W2Fe3Si [P63/mmc, hexagonal], uud spin arrangement | DFT-LDA | highest spin moment of any atom: 0.684 μB
OCl2 [I41/amd, tetragonal], at a pressure of 2 GPa | EV93 (remark: doubtful) | m_h* (harmonic average over directions): 2.490 m_e
Na6H4ClF [C2/m, monoclinic] | r2SCAN meta-GGA | ΔE_f: -0.99 eV/atom
PtPdZnGa [P4mm, tetragonal] | DFT (PBEsol) | bulk modulus B_0: 183 GPa
Al2TeSe4 [C2/m, monoclinic], at the lattice parameters of Ga2TeSe4 | HSE06+D3 | theoretical direct band gap: 2.375 eV | m_h* (harmonic average over directions): 0.736 m_e
FeCo5Al4 [P4/mmm], at 20 GPa | EAM (force field) | cell volume per atom: 11.4 Å^3/atom
FeSc2Si2 [Immm, orthorhombic] | SevenNet-0 (machine-learned potential) | ΔE_f: -0.77 eV/atom
La8Cu2Ag [C2/m] | r2SCAN meta-GGA | cell volume per atom: 30.7 Å^3/atom
C7H5Br2NO2 [P-1, triclinic], at a pressure of 2 GPa | HSE06+D3(BJ) (remark: doubtful) | conduction-band effective mass: 4.27 m_e
Ni7CuN2 [P4/mmm, tetragonal] | DFT (PBEsol) | cell volume per atom: 10.0 Å^3/atom
PtPd2Cu9 [P4/mmm, tetragonal] | PET-OMat-S (machine-learned potential) | ΔE_f: -0.12 eV/atom
Cr4ZrSe8 [P-3m1], +2.25% biaxial strain in the (0001) plane | SevenNet-0 (machine-learned potential) | cell volume per atom: 22.0 Å^3/atom
Mg8Pd2Ag4SnSi [C2/m, monoclinic], at a pressure of 3 GPa | DFT (PBEsol) | density of states within about 0.4 eV of the Fermi energy: 0.283 states/eV per atom
Y3C2 [R-3m, rhombohedral] | HSE06 hybrid DFT | elastic stiffness constant C33: 82.09 GPa | elastic stiffness constant C44: 0.76 GPa | VRH Poisson's ratio: 0.351
NiTa2Cl12 [P-1, triclinic], uniaxially strained by -3.6% along [100] | rVV10 | highest spin moment of any atom: 1.468 μB | E_strained − E_unstrained: 4.283 meV/atom | σ_uniaxial (tensile > 0): -1.642 GPa
Mg5PrLu2 [I4/mmm] | DFT (PBEsol) (remark: doubtful: the run may have ended in a false, metastable or unconverged electronic or spin state) | density of states within about 0.2 eV of the Fermi energy: 2.450 states/eV per atom | degree of spin polarisation around E_F: 70.38 %
AuAlSnSe4 [C2, monoclinic], I-4 site ordering | DFT (PBEsol) | threshold energy for strong absorption (10 per micrometer): 1.269 eV | optical reflectivity at a wavelength of 589 nm: 28.93 % | real refractive index (589 nm): 3.226 | imaginary part of the refractive index at 589 nm: 0.544 | real refractive index (193 nm): 1.890 | imaginary part of the refractive index at 193 nm: 1.981
Hg3Zn5S6Te2 [P3m1, trigonal] | DFT (PBEsol) | theoretical band gap: 0.00 eV
Mn5Ga2Ge [I-4m2, tetragonal] | r2SCAN meta-GGA (remark: not the ground state) | theoretical band gap: 0.00 eV
CdS [Cmcm, orthorhombic] | HSE06 hybrid DFT | theoretical direct band gap: 2.025 eV [expt.: CdS (hexagonal, P63mc): band gap = 2.42 eV]
Cr3C2 [P4/mbm], +1.5% biaxial strain in the (110) plane | PET-OMAD-S (machine-learned potential) | E_strained − E_unstrained: 5.997 meV/atom | half-trace of the in-plane stress tensor (compression negative): 7.737 GPa
Mg3ZnIn2P2N8 [P1, triclinic], at the lattice parameters of Mg3ZnGa2P2N8 | DFT (PBEsol) | m_h* (harmonic average over directions): 1.222 m_e
ZrPt5Ag2 [I4/mmm, tetragonal] | r2SCAN meta-GGA | ΔE_f: -0.56 eV/atom
CrSb2 [Pnn2, orthorhombic] | MACE-MPA-0 (machine-learned potential) | cell volume per atom: 22.9 Å^3/atom [expt.: CrSb2 (Pnnm): volume = 22.59 Å³/atom (diffraction)]
BeZn2Te2Se [Cm, monoclinic] | HSE12 | theoretical band gap: 2.65 eV
C6H6I2N2O [P-1, triclinic] | HSE06+D3 | theoretical band gap: 3.09 eV
C5H8F4N2O [C2/c, monoclinic], biaxial ε_∥ = +0.75%, (001) plane | rVV10 | cell volume per atom: 8.7 Å^3/atom [expt.: unstrained C5H8F4N2O (C2/c): volume = 9.04 Å³/atom (93 K, diffraction)]
Ag8In3Sn [R3m, rhombohedral], uniaxially strained by +3% along [0001] | DFT (PBEsol) | E_strained − E_unstrained: 4.294 meV/atom | σ_uniaxial (tensile > 0): 2.546 GPa
TaNb5P6 [Amm2, orthorhombic] | DFT (PBEsol) | density of states within about 0.4 eV of the Fermi energy: 0.323 states/eV per atom
Ga2Al4N3As3 [P3m1, trigonal], uniaxially strained by -1.6% along [1-100] | DFT (PBEsol) | cell length a: 3.507 angstrom | lattice parameter c: 17.91 angstrom | crystal density: 4.427 g/cm³ | avg. NN distance r_NN: 2.076 angstrom | minimum first-shell distance around As: 2.323 angstrom | distance from As to its farthest first-shell neighbor: 2.466 angstrom
KBaP [F-43m, cubic], biaxial ε_∥ = -1.2%, (110) plane | HSE06 hybrid DFT | theoretical band gap: 1.80 eV
RuCuAl2 [P4/mmm, tetragonal] | r2SCAN meta-GGA | cell volume per atom: 13.1 Å^3/atom